Computed values

Q: What does HSE06 give for ordered In₀.₇₅Al₀.₂₅P₀.₂₅As₀.₇₅ (space group R3m) (uniaxial [1-100] strain of -3%)?
A: The computed smallest direct gap is 0.944 eV, the energy relative to the unstrained cell is 6.854 meV/atom and the uniaxial stress, positive in tension is -2.733 GPa.

Q: What does HSE06 give for L12 VPd₃ (uniaxial [111] strain of +2.25%) (remark: not the ground state; doubtful)?
A: The volume is 15.1 Å³ per atom.
Experimentally, unstrained VPd3 (I4/mmm) has a volume of 14.34 Å³/atom (diffraction).